| Crystal | Space group | Case | Theory | Remark | ω_max(Γ) [cm⁻¹] | experiment |
|---|---|---|---|---|---|---|
| hexagonal diamond Si | P63/mmc | - | LDA | without LO-TO splitting | 514 | highest zone-centre phonon = 516 cm⁻¹ (4-layer polytype, powder, Raman at room temperature) |
| tetragonal TlRbSn₂I₆ | P4/mmm | - | PET-OMat-S (machine-learned potential) | without LO-TO splitting | 111 | - |
| trigonal GeSi₅ | P3m1 | - | PET-OMAD-S (machine-learned potential) | without LO-TO splitting | 495 | - |
| tetragonal Sr₂ZrSnO₆ | I4/m | - | MACE-MPA-0 (machine-learned potential) | without LO-TO splitting | 728 | - |
| rhombohedral W₄Mo | R3̄m | - | PBEsol | without LO-TO splitting | 238 | - |
| wurtzite indium(III) arsenide | P6₃mc | - | r²SCAN+D3(BJ) | without LO-TO splitting | 216 | InAs (P63mc): highest zone-centre phonon = 217.2 cm⁻¹ (nanostructure, 78 K, Raman scattering) |
| tetragonal CaZrIn₃Sn₃ | P4mm | - | SevenNet-0 (machine-learned potential) | without LO-TO splitting | 150 | - |
| InAlP2 | P-4m2 | -3% uniaxial strain along [001] | PBEsol | without LO-TO splitting | 419 | - |